Simulation summary

Task: estimate the PBE+U result for SbNiO2F2 [C2/c].
Answer: cell volume per atom 13.5 A^3/atom

Q: What does Tersoff (force field) give for zinc-blende Si0.5Ge0.5 [#216]?
A: The cell volume per atom is 21.3 A^3/atom.

Task: estimate the PBE result for Ge3S2Se [#139].
Answer: cell volume per atom 21.0 A^3/atom

Task: estimate the PBE result for RbKVSb [Pbcm].
Answer: cell volume per atom 38.5 A^3/atom

Task: estimate the r²SCAN result for calcium disilicide (CaSi2) [#225].
Answer: cell volume per atom 24.2 A^3/atom
Experimentally, CaSi2 (P-3m1) has a volume of 22.25 Å³/atom (diffraction).

Q: What does PET-OMat-S (machine-learned potential) give for In3GaTe2Se2 [F222] (at 1.5 GPa)?
A: The cell volume per atom is 28.6 A^3/atom.

Task: estimate the PBEsol result for TiNbCGe [#160].
Answer: cell volume per atom 13.7 A^3/atom

Task: estimate the AM05 result for rock-salt sodium bromide [#225].
Answer: cell volume per atom 27.0 A^3/atom
As measured, NaBr (Fm-3m) has a volume of 26.65 Å³/atom (305 K, diffraction).

Q: What does MACE-MPA-0 (machine-learned potential) give for ScMnNi4In2 [R-3m] (+0.75% biaxial strain in the (0001) plane)?
A: The cell volume per atom is 14.9 A^3/atom.

Task: estimate the r²SCAN result for bismuth(III) sulfide (Bi2S3) [#148].
Answer: cell volume per atom 29.4 A^3/atom
Experimentally, Bi2S3 (Pnma) has a volume of 24.91 Å³/atom (diffraction).

Q: What does PET-OMat-S (machine-learned potential) give for wurtzite InP [P63mc] (+1.2% uniaxial strain along [0001])?
A: The cell volume per atom is 26.6 A^3/atom.
In the lab, unstrained InP (F-43m) shows a volume of 25.03 Å³/atom (diffraction).

Q: What does SevenNet-0 (machine-learned potential) give for Ba2NiMoSe6 [#225] (pressure: 6 GPa)?
A: The cell volume per atom is 23.5 A^3/atom.